DFT results

DFT-PBE gives orthorhombic SrHfO$_{3}$ (strontium hafnium oxide) [Cmcm] (ε_[100] = -1%, uniaxial) a volume of 13.8 Å³ per atom. DFT-r2SCAN gives half-Heusler ScNiSb a volume of 18.7 Å³ per atom. MACE-MPA-0 (machine-learned potential) gives cubic spinel CuRh$_{2}$O$_{4}$ a volume of 11.4 Å³ per atom. In the lab, CuRh2O4 (I41/amd) shows a volume of 10.76 Å³/atom (295 K, diffraction). MACE-MPA-0 (machine-learned potential) gives cubic Zr$_{2}$SiN$_{4}$ [Fd$\bar{3}$m] a volume of 11.9 Å³ per atom.